Calculated properties

| compound | symmetry | system | experiment | method | remark | volume [A^3/atom] |
|---|---|---|---|---|---|---|
| lead difluoride | #92 | - | PbF2 (Fm-3m): volume = 18.02 Å³/atom (diffraction) | LAK | - | 18.0 |
| TaVP2 | #44 | - | - | PBE | - | 14.7 |
| PbSnI6 | #146 | -1.6% strain applied along the [11-20] axis | - | rev-vdW-DF2 | - | 41.1 |
| SiO2 | P6222 | -2.4% biaxial strain in the (0001) plane | unstrained SiO2 (P6222): volume = 13.23 Å³/atom (diffraction) | PBEsol | - | 13.5 |
| BePbF4 | #62 | at 2 GPa | BePbF4 (Pnma) at ambient pressure: volume = 12.91 Å³/atom (diffraction) | rev-vdW-DF2 | - | 13.4 |
| W2MoGeSi5 | Cm | +1% biaxial strain in the (001) plane | - | PBEsol | - | 13.8 |
| Cu6SeO5 | #8 | - | - | PBEsol | - | 11.9 |
| δ-TiCu | #123 | +1.2% strain applied along the [100] axis | unstrained TiCu (P4/mmm): volume = 14.08 Å³/atom (diffraction) | PBEsol | - | 13.7 |
| lutetium(III) oxide | #115 | - | Lu2O3 (I213): volume = 13.94 Å³/atom (diffraction) | r2SCAN | - | 14.6 |
| Al3As2Sb | #156 | - | - | PET-MAD-S 1.6 (machine-learned potential) | - | 25.0 |
| MnFeNi2 | #119 | +2.4% (001) biaxial strain | - | PBEsol | not the ground state | 11.4 |
| orthorhombic tungsten diphosphide | - | +1% strain applied along the [010] axis | unstrained WP2 (Cmc21): volume = 14.64 Å³/atom (diffraction) | PBE | - | 15.0 |
| Mo6PtAl | Pm-3 | -0.8% biaxial strain in the (110) plane | - | PET-OMat-S (machine-learned potential) | - | 15.4 |
| Si3CGe2 | #8 | +1% (010) biaxial strain | - | PET-OMat-S (machine-learned potential) | - | 17.6 |
| CdHgZnSe3 | C222 | - | - | PBEsol | - | 26.4 |
| Ru4Ge3C | #146 | +0.5% strain applied along the [0001] axis | - | optB88-vdW | - | 14.2 |
| PdAu3 | C2/m | +2.4% biaxial strain in the (100) plane | - | EAM (force field) | - | 16.7 |
| RuFe | #65 | - | - | PBE | - | 13.3 |
| ScB3N4 | #44 | at 3 GPa | - | rev-vdW-DF2 | - | 8.4 |
| WNbCuAl5 | #123 | - | - | PBE | - | 15.3 |
| La2NiAlO6 | #123 | - | - | PET-OMat-S (machine-learned potential) | - | 11.3 |
| HfNiGeSi | Pm | -1.2% biaxial strain in the (001) plane | - | PBE | - | 15.6 |
| EuPt8NiAl2 | #141 | - | - | PBE+U | - | 16.7 |
| PtZnAl2 | #164 | - | - | PBEsol | - | 17.3 |
| TiRuIr2O8 | #35 | -0.8% strain applied along the [010] axis | - | SevenNet-0 (machine-learned potential) | - | 10.9 |
| Mg2Bi | #191 | - | - | LDA | - | 25.5 |
| K5SeCl3 | #189 | - | - | MACE-MPA-0+D3(BJ) (machine-learned potential) | - | 41.9 |
| Ge2ZrSnO6 | #160 | -1% (10-10) biaxial strain | - | PBEsol | - | 13.7 |
| Ba2F2ClI | P4mm | -1% uniaxial strain along [110] | - | PET-OMat-S (machine-learned potential) | - | 28.5 |
| K2TaBiO6 | #38 | - | - | PBEsol | - | 13.7 |
| Ge2Si | #156 | - | - | PBEsol | - | 22.5 |
| hexagonal trirubidium antimonide | #194 | - | - | r2SCAN | - | 49.4 |